Simulation summary

scandium sesquisulfide (101̄0) (space group R3̄c) (t_film = 3.7 Å) was studied in HSE, where its theoretical minimum direct band gap equals 3.674 eV. Experimentally, bulk Sc2S3 (Fddd) has a band gap of 2.8 eV.
Within HSE, K3AgH4 (space group Imm2) is found to have a strong-absorption onset (α = 10 μm⁻¹) of 3.618 eV, an optical reflectance for 589 nm light of 9.554 %, a refractive index n (λ = 589 nm) of 1.895, an absorption index k at 589 nm of 0.000, a refractive index n (λ = 193 nm) of 1.294 and an absorption index k at 193 nm of 0.850.
Within DFT-LDA, a freestanding sheet of GeSeTe (space group P2₁/m) (2 layers thick) is found to have a density of states N(E) averaged over approximately E_F ± 0.2 eV of 0.044 states/eV per atom.
Pd₄Au₃ (space group Immm) was studied in GGA-PBEsol, where its heat of formation equals -0.07 eV per atom.
Within HSE, MgZn₃S₄ (0 1 0) (space group Cm) (t_film = 5.8 Å) is found to have a surface energy γ of 0.49 J m⁻².
Within GGA-PBEsol, BaSrTiSnO6 (space group F-43m) is found to have a mean clamped-ion dielectric constant of 5.127, a long-wavelength index of refraction (isotropic average) of 2.264 and a birefringence n_∥ − n_⊥ relative to the optic axis of 0.000.
BeZnS₂ (0 1 0) (space group Pmc2₁) (t_film = 12.5 Å) was studied in HSEsol (remark: doubtful: it includes the strain energy of another functional's geometry), where its surface energy γ equals 0.60 J m⁻².
InGa5Se2S4 (space group Cm) was studied in HSE12, where its electron effective mass equals 0.20 m_0.
Within HSE, RbKCl₂ (1 1 0) (space group Fm3̄m) (t_film = 10.8 Å) is found to have a theoretical band gap of 5.41 eV.
BaSrNiF6 (space group P3m1) was studied in GGA-PBEsol (remark: doubtful: the cell and its end members may not have kept one structure), where its Ba₂NiF₆–Sr₂NiF₆ mixing energy (P3̄m1 endmembers as reference) equals 12.21 meV per atom.
Within r²SCAN+SOC, the neutral Y_Sc defect (site 1 of 3) in YSc₃Cu₄ (space group P4/mmm) (supercell size: 32 atoms, reference: pure elements) is found to have a defect formation energy of 0.30 eV.
Co₄Pt₆Ni₂CuAu₃ (space group P1) was studied in HSE, where its density of states N(E) averaged over approximately E_F ± 0.4 eV equals 0.301 states/eV per atom, its spin polarization ratio near the Fermi energy equals -18.58 % and its largest local magnetic moment (spin contribution) equals 2.284 μB.
Within r²SCAN, Ga5As2Sb3 (space group Cm) is found to have a heat of formation of -0.30 eV per atom.
Within GGA-PBEsol, In₅P₄Sb (0 1 0) (space group Cm) (t_film = 4.2 Å) is found to have a CBM depth below vacuum of 3.64 eV.
Within HSE, Hf₄SiP (1 0 1) (space group P4/mcc) (t_film = 6.0 Å) is found to have a theoretical band gap of 0.00 eV.
CoNiZnGe (space group F4̄3m) was studied in MACE-MPA-0 (machine-learned potential), where its mean atomic volume equals 12.1 Å³/atom.
Within r²SCAN, the Mg_In defect (site 1 of 5) in Ba₂AgIn₇ (space group C222) (1 out of 21) is found to have a substitution energy of 0.23 eV.
The (10-10) surface of Pd6SnSb2 (space group P-62m) (19.3 Å film) was studied in GGA-PBEsol, where its density of states N(E) averaged over approximately E_F ± 0.2 eV equals 0.362 states/eV per atom.
Within HSE, tin ditelluride (1 1 0) (space group Pa3̄) (t_film = 7.9 Å) (remark: doubtful: this k-mesh is coarse for a metal) is found to have an ionization energy of 4.62 eV.
Nb₃N₂ (101̄1) (space group R3̄c) (t_film = 8.7 Å) was studied in GGA-PBEsol, where its density of states N(E) averaged over approximately E_F ± 0.2 eV equals 0.513 states/eV per atom.
Within r²SCAN, the In_Sn defect in Pd₅SnP (space group P4/mmm) (1 out of 4) is found to have a density of states N(E) averaged over approximately E_F ± 0.4 eV of 0.345 states/eV per atom.
Within r²SCAN, the S_P defect in ZnGePAs (space group I2₁2₁2₁) (1 out of 8) is found to have an a-axis length of 5.576 Å, a cell length b of 5.559 Å, a unit-cell edge length c of 11.02 Å, a doped-site bond distance d_avg, averaged over the 4 nearest neighbours of 2.444 Å and a ΔV_atom/V_atom of 0.794 %.
C40 titanium disilicide was studied in PET-MAD-S 1.6 (machine-learned potential), where its mean atomic volume equals 13.9 Å³/atom. In experiments on TiSi2 (Fddd), the volume is 14.14 Å³/atom (diffraction).
Li₂TeS₃ (0 0 1) (space group P2₁/c) (t_film = 7.7 Å) was studied in MACE-MPA-0+D3(BJ) (machine-learned potential), where its surface energy γ equals 0.44 J m⁻².
Zr2In9 (space group P-3m1) was studied in GGA-PBEsol, where its density of states N(E) averaged over approximately E_F ± 0.4 eV equals 0.441 states/eV per atom.
Within GGA-PBEsol, La₂ZnCrO₆ (space group R3̄) is found to have a mean atomic volume of 11.7 Å³/atom.
Within GGA-PBEsol, the neutral v_In defect (site 5 of 8) in In₈N₇As (space group Pm) (32-atom host supercell) (remark: doubtful: the cell, or its vacuum, may be too small for this result) is found to have a density of states N(E) averaged over approximately E_F ± 0.4 eV of 0.217 states/eV per atom.
Within HSE, Ru substituting for Co in TiCo2Al5 (space group I4/mmm) (1 in 8) is found to have a density of states N(E) averaged over approximately E_F ± 0.4 eV of 0.292 states/eV per atom.
The (110) surface of TiAuZn2 (space group Fm-3m) (4.4 Å film) was studied in GGA-PBEsol, where its surface energy γ equals 1.27 J m⁻².
Within r²SCAN, the (100) surface of TiV6Mn2 (space group C2/m) (4.4 Å film) (remark: doubtful) is found to have a density of states N(E) averaged over approximately E_F ± 0.2 eV of 0.877 states/eV per atom, a spin polarization ratio near the Fermi energy of 1.11 % and a largest local magnetic moment (spin contribution) of 3.994 μB.
The (010) surface of Ta2W4Mo (space group Cm) (9.0 Å film) was studied in vdW-DF-C09 (remark: doubtful: it includes the strain energy of another functional's geometry), where its surface energy γ equals 3.65 J m⁻².
A neutral W-on-Al antisite (site 2 of 3) in WAl3 (space group Pmm2) (32-atom cell, W-rich) was studied in HSE (remark: doubtful: it includes the strain energy of another functional's geometry), where its defect formation energy equals 0.56 eV.